First-principles data

According to r2SCAN meta-GGA, TlNb$_8$ (I4/mmm) has a density of 9.413 g/cc, an average nearest-neighbor distance of 2.836 angstrom, an a of 9.914 angstrom, a lattice constant c of 3.402 angstrom and a mean Tl-site bond distance (CN = 8) of 2.949 angstrom. At the DFT (PBEsol) level, Ce2FeGe4 (Amm2) shows a density of 7.645 g/cc, an average nearest-neighbor distance of 2.564 angstrom, an a of 4.119 angstrom, a lattice constant b of 4.167 angstrom, a lattice constant c of 15.86 angstrom and a Ce-site bond distance averaged over the first neighbor shell of 3.131 angstrom. At the r2SCAN meta-GGA level, BaNbO3 (P63/mmc) shows a density of 6.521 g/cc, an average nearest-neighbor distance of 2.204 angstrom, an a of 5.905 angstrom, a lattice constant c of 14.08 angstrom and a mean Nb-site bond distance (CN = 6) of 2.055 angstrom. At the r2SCAN meta-GGA level, Mg5Ni6Al (Immm) shows a density of 5.198 g/cc, an average nearest-neighbor distance of 2.528 angstrom, an a of 4.255 angstrom, a lattice constant b of 5.891 angstrom, a lattice constant c of 12.76 angstrom and a Ni-site bond distance averaged over the first neighbor shell of 2.708 angstrom. At the r2SCAN meta-GGA level, tetragonal thallium indium diselenide (I4/mcm) shows a density of 6.863 g/cc, an average nearest-neighbor distance of 2.831 angstrom, an a of 8.178 angstrom, a lattice constant c of 6.905 angstrom and a mean Se-site bond distance (CN = 2) of 2.624 angstrom. As measured, it has a density of 7.18 g/cm³ (tetragonal, single crystal, 293 K) and a = 8.064, c = 6.833 Å (diffraction). At the r2SCAN meta-GGA level, Cd3Hg2Se4Te (Imm2) shows a density of 6.476 g/cc, an average nearest-neighbor distance of 2.672 angstrom, an a of 4.420 angstrom, a lattice constant b of 22.03 angstrom, a lattice constant c of 6.224 angstrom and a mean Hg-site bond distance (CN = 4) of 2.687 angstrom. According to r2SCAN meta-GGA, ordered PbTe$_{0.5}$S$_{0.5}$ (P4/mmm) has a density of 7.657 g/cc, an average nearest-neighbor distance of 3.145 angstrom, an a of 4.447 angstrom, a lattice constant c of 6.294 angstrom and a mean Pb-site bond distance (CN = 6) of 3.146 angstrom. According to DFT (PBEsol), A15 vanadium-gallium (Pm$\bar{3}$n) has a density of 6.934 g/cc, an average nearest-neighbor distance of 2.441 angstrom, an a of 4.741 angstrom and a mean Ga-site bond distance (CN = 12) of 2.651 angstrom. Experimentally, it has a density of 6.64 g/cm³ (x-ray lattice parameters) and a = 4.817 Å (A15).